Computed values

- cubic perovskite PbSnO3 (Pm-3m), started as Pmmm: TASK theoretical minimum direct band gap 4.219 eV; vs observed: PbSnO3 (Fd-3m): band gap = 2.8 eV (powder, UV-vis diffuse reflectance)